DFT results

formula  space group  system  theory  atomic volume [A^3/atom]  expt.
zinc-blende GaAs  F-43m  -  PBEsol+D3  22.8  volume 22.59 Å³/atom (diffraction)
W2P3  P63/mmc  -  r²SCAN+D3(BJ)  15.9  -
cubic NbIr7  Fm-3m  -  r²SCAN  14.5  -
NbMo5Pt2  P-4m2  -  PBEsol  15.5  -
monoclinic ZnN2  C2/m  -  r²SCAN  14.0  -
ZrGeO4  Cmmm  +0.8% biaxial strain in the (010) plane  AM05  11.3  unstrained ZrGeO4 (I41/a): volume 10.41 Å³/atom (diffraction)
orthorhombic ErSBr  Pmmn  -  rVV10  28.8  -
orthorhombic Si2GeSn  Fmm2  at 1 GPa  LDA  24.4  -
trigonal CsYCdI6  P312  -  r²SCAN+SOC  50.9  -
BaSrTa2N2O4  I4mm  -  PBEsol  13.6  -
trigonal Ru2Ga2Ge  P-3m1  -  LDA  15.1  -
InGa4P5  I-4m2  -  r²SCAN+D4  21.0  -
rhombohedral SrAu4P2  R-3m  -  PBEsol  19.2  -
Mg5CdPt4Au2  I4/mmm  at 15 GPa  r²SCAN+rVV10  14.7  -
rhombohedral CaSrF2  R-3m  -  LDA  20.4  -
MgVGe  P4/nmm  at 4 GPa  HSEsol  15.6  -